According to r2SCAN+rVV10, LiNi3Cu3Sn (space group No. 38) has a theoretical band gap of 0.00 eV. At the HSE06 level, Y3InN4 (space group C2/m) (C2/m order with 46% unlike pairs) shows a theoretical band gap of 1.78 eV. According to HSE06+D3(BJ), Zn2SSe (space group P3m1) has a theoretical band gap of 2.71 eV. According to PBEsol, CuAlTe2 (space group I-42d) has a theoretical band gap of 1.14 eV. Measurements on it find a band gap of 2.06 eV. At the rev-vdW-DF2 level, YSc2N3 (space group No. 139) shows a theoretical band gap of 0.00 eV. According to PBE, SnGe9 (space group No. 160) (-3.6% uniaxial strain along [1-100], other dimensions held) has a theoretical band gap of 0.00 eV. In the lab, Ge0.9Sn0.1 (alloy, Fd-3m) shows a smallest direct gap of 0.53 eV (film, 59 nm, 82 K, photovoltage spectroscopy). According to PBE, NdPt5 (space group No. 191) has a theoretical band gap of 0.00 eV. At the PBE+rVV10L level, cubic PbHfO3 (space group Pm-3m) (started as Pmmm) shows a theoretical band gap of 2.40 eV. When PbHfO3 (perovskite, Pbam) is measured, the band gap is 3.4 eV (optical measurement). At the PBEsol level, Cd2Zn2S3Se (space group No. 156) (+1.5% biaxial strain in the (0001) plane) shows a theoretical band gap of 0.79 eV. At the PBEsol level, In3GaSe4 (space group No. 97) (+2.4% biaxial strain in the (110) plane, other dimensions held) shows a theoretical band gap of 0.00 eV. According to HSE06@PBE, CdZnSSe (space group No. 25) has a theoretical band gap of 1.94 eV. When Cd0.5Zn0.5S0.5Se0.5 (wurtzite, P63mc) is measured, the band gap is 2.43 eV (film, 300 K, optical transmission). According to PBEsol, VW3CN3 (space group No. 8) (on the lattice of TaW3CN3) has a theoretical band gap of 0.00 eV. According to GW (G0W0@PBE), Rb2O6IBr (space group Cm) has a theoretical band gap of 4.75 eV. According to HSE06@PBE, Na2PdC2 (space group No. 164) has a theoretical band gap of 1.65 eV. As measured, it has a smallest direct gap of 2.09 eV (powder, diffuse reflectance). At the r2SCAN level, Ag2Se (space group No. 139) shows a theoretical band gap of 0.00 eV. In the lab, Ag2Se (β) shows a band gap of 0.07 eV. According to r2SCAN, Ti4CN3 (space group No. 47) (at 12 GPa) has a theoretical band gap of 0.00 eV.